First-principles data

We ran HSE on orthorhombic AgCu5Sn2 (Amm2) and found that its calculated E_gap is 0.0 eV.
We ran vdW-DF on rhombohedral CGe3Pb6 (R3m) (remark: doubtful: it includes the strain energy of another functional's geometry) and found that its E_form is 0.6 eV/atom.
When rhombohedral AlIn4N4Sb (R3m) is calculated with r²SCAN, the cell volume per atom is 18 Å^3/atom.
When monoclinic AlAs2GaMg2O2 (Pc) is calculated with r²SCAN, the cell volume per atom is 17 Å^3/atom.
We ran AM05 on orthorhombic Al3GaSc2 (Pmm2) (remark: doubtful: it includes the strain energy of another functional's geometry) and found that its E_form is -0.5 eV/atom.
When NaCu3O2 (P-3m1) is calculated with MACE-MPA-0 (machine-learned potential) (remark: without LO-TO splitting), the ω_max(Γ) is 574 cm⁻¹.
We ran GGA-PBEsol on monoclinic CaGeHfO5 (C2/c) and found that its low-frequency dielectric constant is 25.
We ran GGA-PBEsol on monoclinic NbO5SSnTa (Cm) (remark: doubtful: the cell and its end members may not have kept one structure) and found that its mixing enthalpy with respect to Cm SnTaNbO6 and Cm SnTaNbS6 is 21.20 meV/atom.
We ran HISS on ZnGaAl (F-43m) (remark: without LO-TO splitting) and found that its ω_max(Γ) is 229 cm⁻¹.
When rhombohedral O8Pt3 (R-3) is calculated with GGA-PBEsol, the incompressibility is 140 GPa.
When monoclinic Mg2O10Ti3Zr (Cm) is calculated with rigid-ion Morse (force field), the cell volume per atom is 12 Å^3/atom.
We ran r2SCAN+rVV10+SOC on rhombohedral S3Si2 (R-3m) and found that its cell volume per atom is 17 Å^3/atom.
We ran r²SCAN on cubic AuGaTi (F-43m) and found that its unit-cell parameter a is 6.051 Å, its mass density is 9.432 g cm⁻³, its mean nearest-neighbour distance is 2.620 Å, its shortest Ga nearest-neighbour distance is 2.620 Å and its maximum distance from Ga to its first-shell neighbors is 2.620 Å.
When hexagonal MgSnZn (P63/mmc) is calculated with r²SCAN, the E_form is 0.0 eV/atom.
In the lab, unstrained GeO2 (P42/mnm) shows a volume of 9.26 Å³/atom (diffraction). We ran r²SCAN on GeO2 (Pna21) (-0.5% uniaxial strain along [100]) and found that its cell volume per atom is 15 Å^3/atom.
When Cs4ZnP2 (R-3m) (-1.6% biaxial strain in the (0001) plane) is calculated with HSE, the calculated lowest direct bandgap is 1.911 eV.